We ran HSE on the (11-20) surface of delafossite ScCuO₂ in R-3m (9.6 Å film) and found that its E_vac − E_CBM is 1.44 eV.
When Al2 Te6 Zn3 in R3 is calculated with GGA-PBEsol, the m_e* is 0.17 m_0.
When neutral V(Se) (next to 4 Zn) in Cd1 Se2 Te2 Zn3 in R3m (32-atom cell, from the pure elements) is calculated with r2SCAN+SOC (remark: doubtful: it includes the strain energy of another functional's geometry), the formation enthalpy is 3.63 eV.
When the (1 0 1) surface of Nb5 Te4 in I4/m (13.7 Å film) is calculated with DFT-LDA (remark: doubtful: it includes the strain energy of another functional's geometry), the surface energy γ is 1.31 J m-2.
When neutral V(Se) in In4 Sb3 Se1 in I-42m (32-atom cell) is calculated with rMS-RPBEl, the D(E) averaged from about 0.4 eV below to about 0.4 eV above E_F is 0.168 states/eV per atom.
When the (100) surface of Ni2AuZn in Pmmn (6.4 Å film) is calculated with GGA-PBEsol, the surface energy γ is 1.62 J m-2.
We ran r²SCAN on the (0 1 0) surface of Ga2 Mg1 Zn6 in Immm (14.9 Å film) and found that its E_vac − E_F is 4.36 eV.
When a neutral O vacancy (next to 1 Sn) in Ba4SrSn3O12 in Im-3m (40-atom cell) is calculated with MS1, the D(E) averaged from about 0.4 eV below to about 0.4 eV above E_F is 0.673 states/eV per atom.
When neutral V(Sb) in Ge2 S3 Sb1 in P-1 (36-atom cell, from the pure elements) is calculated with HSE (remark: doubtful: it includes the strain energy of another functional's geometry), the formation enthalpy is -0.04 eV.
When neutral Nᵢ in Ag4 Cu1 in C2/m (30-atom cell) is calculated with r2SCAN-L, the D(E) averaged from about 0.4 eV below to about 0.4 eV above E_F is 0.268 states/eV per atom.
When C1 Si7 in C2/m is calculated with GGA-PBEsol, the D(E) averaged from about 0.4 eV below to about 0.4 eV above E_F is 0.423 states/eV per atom.
We ran r²SCAN on neutral Al(In) in Al3 In2 N5 in I-4m2 (50-atom cell) and found that its average outward movement of the atoms coordinating the defect site is -0.211 Å and its largest displacement of a host atom is 0.211 Å.
When neutral V(S) in Mo1 Rb4 S4 in P-43m (36-atom cell) is calculated with r²SCAN, the cell spin magnetic moment is 8.001 Bohr magnetons and the maximum local spin moment is 1.859 Bohr magnetons.
When the (1 1 0) surface of Co4 Pt5 Zn1 in P4/mmm (5.7 Å film) is calculated with HSE (remark: doubtful: the cells may be in different spin or electronic states, so their differences needn't come from the stated change), the D(E) averaged from about 0.2 eV below to about 0.2 eV above E_F is 0.310 states/eV per atom, the spin polarisation in the vicinity of the Fermi level is -28.09 % and the maximum local spin moment is 2.610 Bohr magnetons.
When neutral Mo(Ti) in C1 Mo1 N1 Ti1 in P6₃mc (32-atom cell) is calculated with GGA-PBEsol, the D(E) averaged from about 0.4 eV below to about 0.4 eV above E_F is 0.637 states/eV per atom, the spin polarisation in the vicinity of the Fermi level is 1.29 %, the cell spin magnetic moment is 2.402 Bohr magnetons and the maximum local spin moment is 0.285 Bohr magnetons.
When a sheet of tin monoselenide in P2₁/m (1 layer) is calculated with rVV10 (remark: doubtful: the cells may differ in a second way, such as a distortion that only some of them made, so their differences needn't come from the stated change), the ionization potential is 4.44 eV. Experimentally, SnSe (orthorhombic (GeS-type, Pnma)) has an ionisation energy of 4.92 eV ((100) face, XPS secondary cut-off).
We ran HSE on the (0 1 0) surface of Al5 Cu1 Pt1 Sr1 in Imm2 (14.6 Å film) and found that its E_vac − E_F is 3.84 eV.
When neutral V(Ir) in Ir1 Rh6 Zn1 in P4/mmm (32-atom cell) is calculated with r²SCAN, the D(E) averaged from about 0.4 eV below to about 0.4 eV above E_F is 1.075 states/eV per atom.
We ran r²SCAN on Ag(Zn) in Na1 Rb1 S2 Zn1 in C2/c (1 in 6) and found that its cell spin magnetic moment is 1 Bohr magnetons and its maximum local spin moment is 0.209 Bohr magnetons.
We ran MVS on a sheet of LiH2N in C2/c (2 layers) and found that its E_vac − E_CBM is 0.92 eV.
When the (0 0 1) surface of clinopyroxene SrCoGe₂O₆ (5.3 Å film) is calculated with PET-OMat-S (machine-learned potential), the surface energy γ is 0.89 J m-2.
We ran AM05 on Hg1 Se2 Te3 Zn4 in R3m (remark: doubtful: it includes the strain energy of another functional's geometry) and found that its heat of formation is -0.33 eV atom⁻¹.
We ran GGA-PBEsol on Cr(W) in D019 WIr₃ (1 in 6) and found that its lattice parameter along the a axis is 5.474 Å, its length of lattice vector c is 4.366 Å, its average distance from the dopant site to its 12 nearest neighbors is 2.705 Å and its relative change in mean atomic volume is -0.916 %.
When neutral V(Ca) in Ca3 Ga4 Ru4 in I-43m (33-atom cell, from the pure elements) is calculated with optB88-vdW (remark: doubtful: it includes the strain energy of another functional's geometry), the formation enthalpy is 3.07 eV.